Calculated properties

With PBE, we obtain for CoAuSn8 (C222) (remark: without LO-TO splitting) a highest-frequency Γ mode without LO–TO splitting of 183 1/cm. Calculations on NbCrN (P4/nmm) with r2SCAN (remark: without LO-TO splitting) yield a highest-frequency Γ mode without LO–TO splitting of 569 1/cm. With PBEsol, we obtain for a two-dimensional crystal of BiSbSe2Te (remark: without LO-TO splitting) a highest-frequency Γ mode without LO–TO splitting of 189 1/cm. With PET-OMat-S (machine-learned potential), we obtain for Ca2TiCoO6 (P4/mmm) (remark: without LO-TO splitting) a highest-frequency Γ mode without LO–TO splitting of 760 1/cm. Calculations on SiGe (Pmm2) with Tersoff (force field) (remark: without LO-TO splitting) yield a highest-frequency Γ mode without LO–TO splitting of 506 1/cm. When Si0.5Ge0.5 (diamond-type random alloy, Fd-3m) is measured, the highest zone-centre phonon is 490 cm⁻¹ (film, 300 K, Raman scattering). Calculations on PdZnAl (F-43m) with MACE-MPA-0 (machine-learned potential) (remark: without LO-TO splitting) yield a highest-frequency Γ mode without LO–TO splitting of 224 1/cm. Calculations on CsI (Fm-3m) (+1.5% biaxial strain in the (001) plane) with PBE (remark: without LO-TO splitting) yield a highest-frequency Γ mode without LO–TO splitting of 57 1/cm. When unstrained CsI (Pm-3m) is measured, the highest zone-centre phonon is 63.71 cm⁻¹ (measured phonon dispersion). With PBEsol, we obtain for a sheet of MoSe2 (-3% biaxial strain in its plane) (remark: without LO-TO splitting) a highest-frequency Γ mode without LO–TO splitting of 362 1/cm.